Formula; Space group; System; observed; Functional; Remark; Result
tetragonal V5MnNi4; P4/mmm, No. 123; -; -; DFT-r2SCAN; doubtful; magnetic moment per atom 0.24 μB/atom
alpha-Ta5Si3; I4/mcm, No. 140; -; -; LDA (VWN); -; density of states within about 0.4 eV of the Fermi energy 0.520 states/eV per atom
Al3B3P4As2; P3m1; -; -; DFT (LDA); -; computed minimum vertical band gap 0.807 eV
orthorhombic Cr4AlGa; Cmmm, No. 65; -; -; DFT-r2SCAN; -; "reflectance at 589 nm 56.05 %; index of refraction n for 589 nm light 4.672; extinction coefficient k at 589 nm 3.218; index of refraction n for 193 nm light 1.907; extinction coefficient k at 193 nm 1.964"
orthorhombic Ti3VO8; C222, No. 21; (100)-plane biaxial strain: -2.25%; -; DFT-r2SCAN; doubtful: the cells may be in different spin or electronic states, so their differences needn't come from the stated change; shortest O–neighbor distance in the first coordination shell 1.908 Å
trigonal VPt2SSe5; P3m1, No. 156; -; -; r2SCAN+rVV10; -; mean atomic volume 20.4 A^3/atom
orthorhombic In4GaAs3Sb2; Imm2, No. 44; -; -; DFT-HSE06; -; computed energy band gap 0.00 eV
TiN; P-6m2; -; TiN (Fm-3m): volume = 9.51 Å³/atom (diffraction); DFT-PBEsol; -; mean atomic volume 9.6 A^3/atom
hexagonal SnC; P63mc, No. 186; -; -; PET-MAD-S 1.6+D3(BJ) (machine-learned potential); -; total-energy difference E − E_P3m1 0.97 meV atom⁻¹
rhombohedral PtAgF6; R-3, No. 148; initial space group P-1; -; DFT-r2SCAN; -; "density of states within about 0.4 eV of the Fermi energy 0.699 states/eV per atom; total-energy difference E − E_R-3 -0.02 meV atom⁻¹"
monoclinic HfTiO4; Pm, No. 6; -; HfTiO4 (columbite-type (alpha-PbO2), disordered cations, Pbcn): bulk modulus = 147 GPa (ceramic, 300 K, high-pressure x-ray diffraction); DFT-r2SCAN; -; bulk modulus B_0 228 GPa
RuB; P-6m2; +1.6% uniaxial strain along [11-20]; -; DFT-HSE06; -; computed energy band gap 0.00 eV
ZrNi2Ge; P63/mmc; -; -; SevenNet-0 (machine-learned potential); -; "stiffness matrix element C44 40.95 GPa; ν (Hill average) 0.371; longitudinal sound speed in the polycrystalline material 5.098 km/s; transverse acoustic velocity v_T in polycrystalline form 2.306 km/s; θ_D^el 316.9 K"
trigonal IrRu4Ag; P3m1, No. 156; with the lattice vectors of IrCo4Ag; -; DFT-HSE06; -; density of states within about 0.2 eV of the Fermi energy 0.650 states/eV per atom
orthorhombic B3P2As; Pmm2, No. 25; pressure: 4 GPa; -; DFT-HSE06; -; computed minimum vertical band gap 2.040 eV
CrRh4NiGa2; P4/mmm; -; -; WC; -; "density of states within about 0.2 eV of the Fermi energy 0.988 states/eV per atom; spin polarisation near the Fermi level -23.26 %; largest atomic spin magnetic moment 2.237 μB"